Computed values

Within PBEsol, Cu4Ga2NiPt5 in #12 is found to have a formation energy of -0.35 eV per atom.

Within Stillinger-Weber (force field), SZn in #156 is found to have a lowest optical phonon at the zone centre (negative if imaginary) of 29.54 cm⁻¹.

O6PbRhRu in #149 (pressure: 8 GPa) was studied in PET-OMat-S (machine-learned potential) (remark: without LO-TO splitting), where its highest zone-center phonon frequency equals 602 cm⁻¹.

Within PBEsol, C3W4 in #139 is found to have a lowest optical phonon at the zone centre (negative if imaginary) of 63.30 cm⁻¹.

Within PBEsol, AlBrCuGaS3 in #8 ([001], [010] shear strain component = +3%) (remark: doubtful) is found to have a static dielectric constant of 8.4.

Within PBEsol, AlCNb3 in #221 is found to have a bulk modulus of 201 GPa.

HfS3TeZr in #8 (biaxial ε∥ = +1.5%, (100) plane) was studied in r²SCAN+D3(BJ) (remark: without LO-TO splitting), where its highest zone-center phonon frequency equals 307 cm⁻¹.

O3PdSr in #12 (biaxial ε∥ = +1%, (010) plane) was studied in PBEsol, where its static dielectric constant equals 18.2.

Within LDA, Al3InP3Sb in #25 (biaxial ε∥ = +3%, (001) plane) is found to have an energy relative to the unstrained cell of 13.02 meV/atom and a mean in-plane stress, positive in tension of 2.919 GPa.

Within PBEsol+SOC, Pd3PtSc2 in #166 (in the unit cell of Sc2Co3Pt) is found to have a density of states within about 0.2 eV of the Fermi level of 0.662 states/eV per atom.

ReAlPb in P4/nmm was studied in PBEsol (remark: without LO-TO splitting), where its highest zone-center phonon frequency equals 356 cm⁻¹.

AgCuAl in P-3m1 (on the lattice of PtCuAl) was studied in r2SCAN, where its mean distance to the nearest neighbour equals 2.588 Å and its mean distance from the Ag site to its 14 nearest neighbours equals 2.781 Å.

Within PBEsol, BrCaNSr in #164 is found to have an elastic constant C33 of 103.3 GPa, an elastic constant C44 of 29.13 GPa, a Poisson's ratio (Hill average) of 0.249, a longitudinal speed of sound in a polycrystal of 4.847 km/s, a transverse speed of sound in a polycrystal of 2.802 km/s and an elastic Debye temperature of 331.8 K.

Within r²SCAN+rVV10, S3Sn2Te3Zr in #156 is found to have a density of states within about 0.2 eV of the Fermi level of 0.206 states/eV per atom.

Within rVV10, h-BN ([1-100], [0001] shear strain component = +4.5%) is found to have an energy relative to the unstrained cell of 0.285 meV/atom and a shear stress of 0.217 GPa.

Within PET-OMat-S (machine-learned potential), GeNiSi in #216 is found to have a volume of 14.5 Å³ per atom.

Within LDA, Ge2Si3Sn3 in #156 (pressure: 1.5 GPa) is found to have a volume of 24.9 Å³ per atom.

Within PBEsol, tetragonal scheelite BiO4V in #88 is found to have a lowest optical phonon at the zone centre (negative if imaginary) of 69.78 cm⁻¹.

Within HSE06, SeSn3SrTe3 in #38 is found to have a formation energy of -0.70 eV per atom.

Within PBEsol, Fe2NbZr in #123 is found to have a longitudinal speed of sound in a polycrystal of 5.632 km/s, a transverse speed of sound in a polycrystal of 2.637 km/s and an elastic Debye temperature of 361.6 K.

Within PBEsol, B6Si in #166 is found to have a volume of 9.2 Å³ per atom. In the lab, B6Si (Pm-3m) shows a volume of 10.06 Å³/atom (diffraction).

Within PBEsol, O6Sr2TiZr in #12 is found to have a bulk modulus of 170 GPa.

Ag2Al3Sc in #191 was studied in r²SCAN-L, where its density of states within about 0.2 eV of the Fermi level equals 0.289 states/eV per atom.

Zr3TiAu4Al4 in C2/m was studied in r2SCAN, where its volume equals 17.9 Å³ per atom.

Within r2SCAN, alpha-PbO2-type GeO2 is found to have a lowest optical phonon at the zone centre (negative if imaginary) of 199.3 cm⁻¹, a mean electronic relative permittivity of 4.106 and a long-wavelength refractive index (mean over directions) of 2.026. In the lab, GeO2 (P42/mnm) shows an electronic permittivity of 4.4 (along c). In the lab, GeO2 (phase not stated) shows a refractive index of 1.708 (at 589 nm, cation coordination 4, mean if anisotropic).

InO2Pd in #194 was studied in SevenNet-l3i5 (machine-learned potential), where its shear modulus (Hill average) equals 38.99 GPa, its Young's modulus (Hill average) equals 106.2 GPa, its elastic constant C11 equals 165.2 GPa, its elastic constant C12 equals 80.88 GPa, its elastic constant C13 equals 98.71 GPa and its elastic constant C33 equals 320.4 GPa.

CuV in #129 (pressure: 16 GPa) was studied in PBEsol, where its lowest optical phonon at the zone centre (negative if imaginary) equals 189.0 cm⁻¹.

Within MACE-MPA-0 (machine-learned potential), GaInPSb in #156 ([0001], [1-100] shear strain component = +4.5%) (remark: without LO-TO splitting) is found to have a highest zone-center phonon frequency of 316 cm⁻¹.

Within LDA, MgSe3Te2Zn4 in #160 is found to have a volume of 24.9 Å³ per atom.

O2Sr in #33 (in the unit cell of CaO2) was studied in HSE06, where its mean distance to the nearest neighbour equals 1.738 Å and its mean distance from the Sr site to its 8 nearest neighbours equals 2.431 Å.

Within r²SCAN+D3(BJ), ISeY in #59 (-3% biaxial (001) strain at constant perpendicular cell length) is found to have an energy relative to the unstrained cell of 20.40 meV/atom and a mean in-plane stress, positive in tension of -3.313 GPa.

HfS10Ti4 in #12 (+1.6% biaxial (001) strain at constant perpendicular cell length) was studied in rVV10, where its energy relative to the unstrained cell equals 4.399 meV/atom and its mean in-plane stress, positive in tension equals 2.098 GPa.